Computed values

crystal & space group & case & observed & method & remark & result \\
\hline
ScNa₂O₆Br & R3̄ & - & - & SOGGA & - & θ_D from the mean sound velocity 634.2 K \\
Ga₂La₂O₂Se₃S & Pmc2₁ & - & - & r2SCAN+D3(BJ) & - & calculated bandgap 2.1 eV \\
MgZn3Se3Te & P3m1 & - & - & WC & - & C33 103.2 GPa; C44 17.68 GPa; ν_H 0.326; longitudinal sound velocity v_l (polycrystalline) 4.160 km/s; transverse acoustic velocity v_T in polycrystalline form 2.113 km/s; θ_D from the mean sound velocity 242.3 K \\
rhombohedral antimony & - & biaxial ε_∥ = -1.5%, (101̄0) plane & unstrained Sb (R-3m): volume 29.99 Å³/atom (78 K, diffraction) & r2SCAN & - & cell volume per atom 31 A^3/atom \\
ZnWNb₂ & P4/mmm & - & - & PBEsol & - & bulk modulus 197 GPa \\
ZrSr₂O₃F₂ & P4/nmm & - & - & SevenNet-l3i5 (machine-learned potential) & - & cell volume per atom 16 A^3/atom \\
SnSiGe₂ & P3m1 & pressurized to 3 GPa & - & r2SCAN+SOC & - & calculated bandgap 0.0 eV \\
Zn₂GeSiN₄ & I4̄2m & - & - & PET-OMat-S (machine-learned potential) & - & bulk modulus 179 GPa \\
Sr₃BaSbBr₅ & Imm2 & -2.4% (010) biaxial strain, out-of-plane dimension fixed & - & r2SCAN & - & average nearest-neighbor distance 3.104 angstrom; distance from antimony to the closest atom in its first coordination shell 3.197 angstrom; maximum first-shell bond length around antimony 3.370 angstrom \\
Bi₃Ba₂ & C2/m & - & Bi3Ba2 (phase not stated): band gap 0 eV (a metal, no gap) & optPBE-vdW & - & calculated bandgap 0.0 eV \\
Sc2Al & I4/mmm & - & - & r2SCAN & - & ρ_calc 3.045 g/cm^3; average nearest-neighbor distance 2.977 angstrom; lattice parameter a 3.145 angstrom; unit-cell parameter c 12.89 angstrom; ⟨d⟩ from the Sc site to its 8 NNs 3.061 angstrom \\
Sn₅Ge₂Si₃ & R3m & - & - & PBEsol & without LO-TO splitting & top zone-centre optical mode 357 cm^-1 \\
Ca₂N₂F & C2/c & biaxial ε_∥ = +2%, (001) plane & - & HSE06 & - & mean density of states in a window of roughly ±0.2 eV centred on E_F 0.149 states/eV per atom; energy relative to the unstrained structure 4.250 meV/atom; average in-plane stress (tensile positive) 2.227 GPa \\
YInTe₂ & R3m & - & - & PBEsol & without LO-TO splitting & top zone-centre optical mode 179 cm^-1 \\
Cd₃HgS₂Te₂ & P3m1 & - & - & PBEsol & - & cell volume per atom 29 A^3/atom \\
In₇P₂As₂Sb₃ & R3m & -1.2% strain applied along the [0001] axis & - & PBEsol & - & cell volume per atom 30 A^3/atom \\
RuNiZn2 & P4/mmm & - & - & HSE06 & without LO-TO splitting & top zone-centre optical mode 242 cm^-1 \\
SrPbF₆ (strontium hexafluoroplumbate) & R3̄m & - & - & PBEsol+U & - & calculated bandgap 2.8 eV \\
Pb₂Hg₃Se₅ & R3m & - & - & optPBE-vdW & without LO-TO splitting & top zone-centre optical mode 159 cm^-1 \\
ScYSi & P4/nmm & - & - & r2SCAN & - & formation energy per atom -0.7 eV per atom \\
Rb₂CsAt₃ & P3̄m1 & - & - & rSCAN & - & cell volume per atom 58 A^3/atom \\
ZrCoAs & F-43m & - & - & r2SCAN-L & - & formation energy per atom -0.9 eV per atom \\
AlIrHfMg & F4̄3m & - & - & SevenNet-0 (machine-learned potential) & - & softest optical mode frequency at q = 0 (negative if unstable) 62.56 cm^-1 \\
MgCu₂GeTe₄ & I4̄2m & - & - & r2SCAN & - & formation energy per atom -0.3 eV per atom \\
Y3TiB8 & P6/mmm & - & - & PET-OMAD-S (machine-learned potential) & - & C44 166.8 GPa; maximum zone-centre phonon frequency ω_max of the modelled cell 794.7 cm^-1; mixing enthalpy with respect to P6/mmm YB₂ and P6/mmm TiB₂ 54.74 meV/atom; ν_H 0.144; longitudinal sound velocity v_l (polycrystalline) 8.801 km/s; transverse acoustic velocity v_T in polycrystalline form 5.674 km/s \\
LaCsS₂ & R3̄m & - & - & PBEsol & - & calculated bandgap 2.3 eV \\
ScGaBi2S6 & Pm & - & - & PBEsol & - & cell volume per atom 24 A^3/atom \\
CuSbTe & C2/c & - & - & HSE06 & - & calculated bandgap 0.2 eV \\
AlTe (aluminum monotelluride) & Fm3̄m & - & - & HSE06 & - & mean density of states in a window of roughly ±0.2 eV centred on E_F 0.425 states/eV per atom; average band velocity magnitude at E_F 10.05 10⁵ m/s \\
Ru₃As₂P₁₀ & P1 & - & - & r2SCAN & - & maximum zone-centre phonon frequency ω_max of the modelled cell 509.9 cm^-1; mixing enthalpy with respect to P1̄ RuP₄ and P1̄ RuAs₄ 19.27 meV/atom \\
Nb6Mo & C2/m & - & - & r2SCAN & without LO-TO splitting & top zone-centre optical mode 219 cm^-1 \\
Al₂Ga₄ZnMgCa₂ & C222 & - & - & r2SCAN & - & ρ_calc 4.180 g/cm^3; average nearest-neighbor distance 2.676 angstrom; lattice parameter a 5.967 angstrom; lattice constant b 11.20 angstrom; unit-cell parameter c 5.975 angstrom; average distance between Mg and its 8 nearest neighbours 2.828 angstrom \\